{"formula": "tetragonal ordered FeSi₀.₅Ge₀.₅", "sg": "P4/mmm", "xc": "r2SCAN meta-GGA", "density [g/cm³]": 8.075, "mean distance to the nearest neighbour [Å]": 2.421, "mean distance from Si to its 8 nearest neighbours [Å]": 2.421, "mean distance from Ge to its 8 nearest neighbours [Å]": 2.421}
{"formula": "rhombohedral ScRh₄Ga₃", "sg": "R3̄m", "case": "neutral Sc on the Rh site (14-fold site), 32-atom cell", "xc": "r²SCAN+SOC", "density of states within about 0.4 eV of the Fermi level [states/eV per atom]": 0.359}
{"formula": "orthorhombic SrGaBi", "sg": "Pnma", "xc": "DFT (PBEsol)", "volume [Å³/atom]": 31.3}
{"formula": "Ga5AlAs5Sb", "sg": "Pm", "case": "neutral Al-on-Ga antisite (site 1 of 5), 24-atom cell", "xc": "DSH", "calculated widest gap near the Fermi level [eV]": 1.277, "calculated gap between filled and empty levels [eV]": 1.277}
{"formula": "monoclinic Nb₂Mo₂S₃Se₅", "sg": "Cm", "case": "As-for-Se substitution (site 1 of 5), 1 in 15", "xc": "HSE06+D3(BJ)", "density of states within about 0.4 eV of the Fermi level [states/eV per atom]": 0.284}
{"formula": "orthorhombic CoPt₅(010) surface", "sg": "Cmmm", "case": "11.6 Å film", "xc": "DFT (PBEsol)", "surface energy [J/m2]": 2.10}
{"formula": "tetragonal La₂BiO₂", "sg": "I4/mmm", "case": "Ce-for-La substitution, 25% Ce", "xc": "DFT (PBEsol)", "lattice constant a [Å]": 4.024, "lattice constant c [Å]": 13.52, "mean distance from the doped site to its 4 nearest neighbours [Å]": 2.264, "change in volume per atom [%]": -4.298}
{"formula": "Hg4Ag2Pd3", "sg": "Fmm2", "xc": "r2SCAN meta-GGA", "volume [Å³/atom]": 18.3}
{"formula": "tetragonal SrMg₂PtIn", "sg": "I4mm", "xc": "r²SCAN+SOC", "density of states within about 0.4 eV of the Fermi level [states/eV per atom]": 0.502}
{"formula": "monoclinic LaRhGe(001) surface", "sg": "C2/m", "case": "15.6 Å film", "xc": "DFT (PBEsol)", "surface energy [J/m2]": 0.88}
{"formula": "tetragonal GdPd₂O₄", "sg": "I4₁/a", "case": "neutral interstitial B, 28-atom cell", "xc": "HSE06 hybrid DFT", "remark": "doubtful: the cells may be in different spin or electronic states, so their differences needn't come from the stated change", "net spin moment of the cell [μB]": 28.99}
{"formula": "monoclinic ordered CdSe₀.₇₅Te₀.₂₅", "sg": "Pc", "case": "Sb-for-Te substitution, 1 in 4", "xc": "MS1", "calculated widest gap near the Fermi level [eV]": 0.493, "calculated gap between filled and empty levels [eV]": 0.000}
{"formula": "ScPt2Si2", "sg": "P4/nmm", "case": "Zr substituting for Sc, 1 in 8", "xc": "HSE06 hybrid DFT", "density of states within about 0.4 eV of the Fermi level [states/eV per atom]": 0.342}
{"formula": "Cr4Fe5", "sg": "I4/mmm", "xc": "PET-OMat-S (machine-learned potential)", "bulk modulus [GPa]": 158}
{"formula": "tetragonal Ta₄CoAl(101) surface", "sg": "P4/mcc", "case": "7.8 Å film", "xc": "MACE-MPA-0 (machine-learned potential)", "surface energy [J/m2]": 2.34}
{"formula": "orthorhombic CoRuPt₂Ni₆Al₆", "sg": "Imm2", "xc": "HSE06 hybrid DFT", "formation energy [eV/atom]": -0.55}
{"formula": "rhombohedral InGa₃P₃As(112̄0) surface", "sg": "R3m", "case": "9.9 Å film", "xc": "MS0", "electron affinity [eV]": 4.10}
{"formula": "tetragonal Ni₄BC", "sg": "I422", "xc": "BEEF-vdW", "volume [Å³/atom]": 8.8}
{"formula": "LaRhAl5", "sg": "P4/mmm", "case": "Zn substituting for Al (3-fold site), 1 in 20", "xc": "r2SCAN meta-GGA", "density of states within about 0.4 eV of the Fermi level [states/eV per atom]": 0.277}
{"formula": "Sr2AuAl", "sg": "R3m", "xc": "PET-MAD-S 1.6 (machine-learned potential)", "formation energy [eV/atom]": -0.51}
{"formula": "wurtzite-stannite Cu₂HgGeS₄", "case": "Bi-for-Ge substitution, 1 in 4", "xc": "HSE06 hybrid DFT", "remark": "doubtful: it includes the strain energy of another functional's geometry", "substitution energy [eV]": 2.05}
{"formula": "orthorhombic SrLaPd₂As₂", "sg": "Imm2", "xc": "r²SCAN+SOC", "remark": "doubtful: it includes the strain energy of another functional's geometry", "energy of mixing from LaPdAs and SrPdAs in the P63/mmc structure [meV/atom]": -10.29}
{"formula": "V2AuS4", "sg": "Imm2", "xc": "OFR2", "density of states within about 0.2 eV of the Fermi level [states/eV per atom]": 0.720}
{"formula": "rhombohedral ordered Cd₀.₅Zn₀.₅O", "sg": "R3m", "case": "Se-for-O substitution (next to 3 Cd and 1 Zn), 1 in 16", "xc": "MACE-MPA-0 (machine-learned potential)", "substitution energy [eV]": 2.63}
{"formula": "Rb2Na4AsP", "sg": "Pmm2", "xc": "HSE06 hybrid DFT", "volume [Å³/atom]": 30.9}
{"formula": "hexagonal Mg₆CuGa₂", "sg": "P6̄2m", "case": "neutral missing Mg atom (13-fold site), 27-atom cell", "xc": "optB86b-vdW", "density of states within about 0.4 eV of the Fermi level [states/eV per atom]": 0.362}
{"formula": "Nb2VAu2", "sg": "I4/mmm", "case": "neutral Nb-on-Au antisite, 25-atom cell, from the pure elements", "xc": "DFT (PBEsol)", "formation energy [eV]": 1.03}
{"formula": "ScMnGe", "sg": "P4/nmm", "xc": "vdW-DF2", "magnetic moment [μB/atom]": 0.70}
{"formula": "rhombohedral IrRh₂CoAl₄(112̄0) surface", "sg": "R3̄m", "case": "4.2 Å film", "xc": "r2SCAN meta-GGA", "work function [eV]": 4.86}
{"formula": "orthorhombic Zr₂ZnN(100) surface", "sg": "Cmcm", "case": "8.1 Å film", "xc": "PET-OMAD-S (machine-learned potential)", "surface energy [J/m2]": 2.14}
{"formula": "trigonal U₂AsN₂", "sg": "P3̄m1", "observed": "ordered moment = 1.6 μB (for U, 4 K, neutron diffraction)", "xc": "mBEEF", "density of states within about 0.4 eV of the Fermi level [states/eV per atom]": 1.433, "spin polarisation near the Fermi level [%]": 93.90, "largest spin moment on one atom [μB]": 1.563}
{"formula": "tetragonal plutonium oxybromide (PuOBr)", "sg": "P4/nmm", "case": "(100) surface plane, 8.1 Å film", "xc": "HSEsol", "magnetic moment [μB/atom]": 1.67}